Task: estimate the r2SCAN+rVV10 result for chalcopyrite cadmium silicon arsenide in I-42d, #122.
Answer: formation energy -0.19 eV per atom
Experimentally, it has a formation enthalpy of -74.5 kJ/mol.

Q: What does r2SCAN+rVV10 give for monoclinic Ti$_{5}$O$_{2}$ in C2/c, #15?
A: The width of the hyperbolic energy window is 0.00 eV, the C* (CIE L*C*h) is 1, the L* value is 78, the CIELAB red–green component is -1, the colour coordinate b* is 0.0 and the lowest plasma energy ħω_p over all polarisations is 1.61 eV.

Task: estimate the DFT-r2SCAN result for triclinic Zr$_{6}$ZnO in P-1, #2.
Answer: ρ 6.67 g/cm3, energy relative to competing phases 80 meV/atom and total DOS at the Fermi energy 0.61 per eV per atom

Task: estimate the r2SCAN+U result for Sr3Co2O6 in C2/c.
Answer: max. atomic moment 2.94 μ_B, saturation magnetization 0.00 T and energy gain of the FM state over the most stable alternative spin configuration -1 meV per magnetic atom
Measurements on Sr3Co2O6 (R-3c) find a saturation moment per atom of 0.4091 μB (powder, in a saturating field, SQUID magnetometry).

Task: estimate the DFT-HSE06 result for monoclinic basic lead chromate in C2/m, #12.
Answer: mean atomic volume 16.7 A^3/atom
When it is measured, the volume is 16.27 Å³/atom (293 K, diffraction).

Task: estimate the strained cells' stresses (r2SCAN+rVV10) result for tetragonal CdBeSe$_{2}$ in I-42d, #122 (temperature: 600, bands: hse06, carriers: electrons, doping: 19).
Answer: longitudinal elastic modulus (AMSET input) 105 GPa

Q: What does DFT-r2SCAN give for orthorhombic Cs$_{2}$Li$_{3}$GaO$_{4}$ in Ibam, #72?
A: The G is 28 GPa and the Young's modulus of elasticity is 71 GPa.

Task: estimate the DFT-r2SCAN result for orthorhombic YSn$_{2}$ in Cmcm, #63.
Answer: total magnetic moment per atom 0.00 μB/atom

Q: What does r2SCAN, static, by perturbation theory give for tetragonal Zn$_{5}$SeS$_{4}$ in I-4m2, #119?
A: The maximum static SHG coefficient for parallel polarizations is 13.62 pm/V and the static Kurtz–Perry effective NLO coefficient d$_{KP}$ is 9.97 pm/V.

Q: What does DFT-HSE06 give for cubic Na$_{6}$CdI$_{8}$ in Fm-3m, #225?
A: The mean atomic volume is 36.1 A^3/atom.

Task: estimate the DFT-r2SCAN result for orthorhombic Mg$_{2}$Ga$_{4}$Si$_{5}$O$_{18}$ in Cccm, #66.
Answer: G 48 GPa and Young's modulus of elasticity 127 GPa

Q: What does r2SCAN+rVV10 give for monoclinic Pr$_{3}$SbTe$_{2}$ in C2/m, #12?
A: The ρ is 6.75 g/cm3, the energy relative to competing phases is -4 meV/atom and the total DOS at the Fermi energy is 0.49 per eV per atom.

Task: estimate the DFT-r2SCAN result for hexagonal SrAu$_{4}$Zn$_{6}$(11-22) in P-6m2, #187.
Answer: surface formation energy 0.92 J m⁻²

Task: estimate the HSE06, intrinsic part, bands filled at 300 K result for rhombohedral Bi$_{3}$Te$_{2}$Se$_{2}$ in R-3m, #166.
Answer: spin Hall conductivity σ$_{SH}$ from the HSE06 hybrid functional 103 ħ/e S/cm and unconventional spin Hall conductivity (HSE06, spin polarisation along the spin flow) 4 ħ/e S/cm

Task: estimate the DFT-r2SCAN result for orthorhombic LiSi$_{2}$N$_{3}$(110) in Cmc2$_{1}$, #36.
Answer: surface formation energy 1.86 J m⁻²

Task: estimate the DFT-r2SCAN result for monoclinic Mg$_{2}$NbN$_{3}$ in P2$_{1}$/c, #14.
Answer: formation energy -1.23 eV per atom